DFT results

Crystal; Symmetry; Case; Method; Result; experimental value
BiCoTi6; Pm-3, No. 200; at 6 GPa; HSE06 hybrid DFT; D(E) averaged from about 0.2 eV below to about 0.2 eV above EF 0.428 states/eV per atom; -
ScTa4Fe5; P4/mmm; -; MS-B86bl; "D(E) averaged from about 0.2 eV below to about 0.2 eV above EF 0.542 states/eV per atom; spin polarization P close to the Fermi level 57.50 %; largest atomic spin magnetic moment 1.404 μ_B"; -
Hf2MgC; R3m, No. 160; -; r2SCAN+rVV10; "D(E) averaged from about 0.2 eV below to about 0.2 eV above EF 0.572 states/eV per atom; Fermi velocity averaged over the Fermi surface 3.749 10⁵ m/s"; -
ReVSe3Te; Pm, No. 6; -; rev-vdW-DF2; D(E) averaged from about 0.2 eV below to about 0.2 eV above EF 0.431 states/eV per atom; -
GaPt2Sc; P4/mmm, No. 123; -; HSE06 hybrid DFT; D(E) averaged from about 0.2 eV below to about 0.2 eV above EF 0.239 states/eV per atom; -
Mn3Ge; Pm-3m; spins up-up-down; OFR2; "D(E) averaged from about 0.2 eV below to about 0.2 eV above EF 0.593 states/eV per atom; Fermi velocity averaged over the Fermi surface 3.244 10⁵ m/s; spin polarization P close to the Fermi level -2.32 %; largest atomic spin magnetic moment 2.940 μ_B; ΔE vs. the calculation with initially parallel spins -64.35 meV per Mn atom"; Mn3Ge (P63/mmc): ordered moment = 2.5 μB (for Mn, roughly, at 100 K, by neutron diffraction, on a powder)
SnSbO4; I-4m2; on the lattice of SnBiO4; optB88-vdW; D(E) averaged from about 0.2 eV below to about 0.2 eV above EF 0.238 states/eV per atom; -
CoRu7; Fm-3m, No. 225; +1.6% biaxial strain in the (001) plane; HSE06 hybrid DFT; "D(E) averaged from about 0.2 eV below to about 0.2 eV above EF 0.815 states/eV per atom; strain energy per atom 12.18 meV per atom; direction-averaged in-plane stress σip (positive for tension) 9.034 GPa"; -
Pd2ZrAg; P63/mmc, No. 194; -; optPBE-vdW; "D(E) averaged from about 0.2 eV below to about 0.2 eV above EF 0.513 states/eV per atom; Hill-averaged shear modulus GH 30.47 GPa; VRH-averaged elastic modulus E 84.93 GPa; elastic constant C11 184.6 GPa; elastic constant C12 119.8 GPa; elastic constant C13 96.70 GPa"; -
PdRhAs; P4/nmm, No. 129; +1.6% uniaxial strain along [100], other dimensions held; DFT (PBEsol); "D(E) averaged from about 0.2 eV below to about 0.2 eV above EF 0.150 states/eV per atom; strain energy per atom 2.702 meV per atom; applied uniaxial stress (σ > 0 for tension) 3.643 GPa"; -
AuLaO3; Pm-3m, No. 221; -; r2SCAN+rVV10; D(E) averaged from about 0.2 eV below to about 0.2 eV above EF 0.146 states/eV per atom; -
BaLa2Ir; R-3m; +1% biaxial strain in the (0001) plane; TM; "D(E) averaged from about 0.2 eV below to about 0.2 eV above EF 0.944 states/eV per atom; strain energy per atom 1.353 meV per atom; direction-averaged in-plane stress σip (positive for tension) 0.588 GPa"; -